cubic Sc2MnSe4 (space group Fd-3m) by DFT (PBE) → total magnetic moment per atom 0.71 μB per atom [expt.: saturation moment per atom = 0.6786 μB (single crystal, in a saturating field, 0.5 K, pulsed-field magnetization to 23 T)]
tetragonal ScCrO3 (space group P4mm), under 3 GPa by DFT (PBE) → total magnetic moment per atom 0.60 μB per atom
cubic BaSrCrBiSe6 (space group F-43m) by DFT (PBEsol) → total magnetic moment per atom 0.24 μB per atom
CuAu-I-type MnPd, shear strain of +1.5% between the [100] and [001] directions by WC → total magnetic moment per atom 0.00 μB per atom
monoclinic NaLiNi2O4 (space group P2/m) by DFT (PBE) → total magnetic moment per atom 0.25 μB per atom
tetragonal RbNa2Mn2F7 (space group I4/mmm) by PBE+U → total magnetic moment per atom 0.00 μB per atom
cubic Mn4Ni3Pd (space group Im-3m), ε_biax = +2% in the (111) plane by DFT (LDA) → total magnetic moment per atom 0.00 μB per atom
VCuI2F (space group C2/m), at 3 GPa by HSE03 → total magnetic moment per atom 0.00 μB per atom
tetragonal V3C2F (space group P-4m2), ε_biax = +2.4% in the (001) plane by DFT (PBE) → total magnetic moment per atom 0.32 μB per atom
trigonal MgCo4O5 (space group P3m1) by DFT (r2SCAN) → total magnetic moment per atom 0.00 μB per atom
Mn2GaO4 (space group Fd-3m) by PBE+U → total magnetic moment per atom 1.29 μB per atom
orthorhombic VAsBr (space group Cmmm), under 2 GPa by DFT (r2SCAN) → total magnetic moment per atom 0.09 μB per atom
cubic GdNiSb (space group F-43m) by DFT (PBEsol) → total magnetic moment per atom 2.33 μB per atom
orthorhombic MnTlNiO4 (space group Imma) by DFT (r2SCAN) → total magnetic moment per atom 0.27 μB per atom
L12 Fe3Ga, magnetic moments reversed on every other (111) plane by vdW-DF2 → total magnetic moment per atom 0.00 μB per atom
orthorhombic HfTi2VS8 (space group Pmmm), ε_biax = -1% in the (100) plane by DFT (PBE) → total magnetic moment per atom 0.08 μB per atom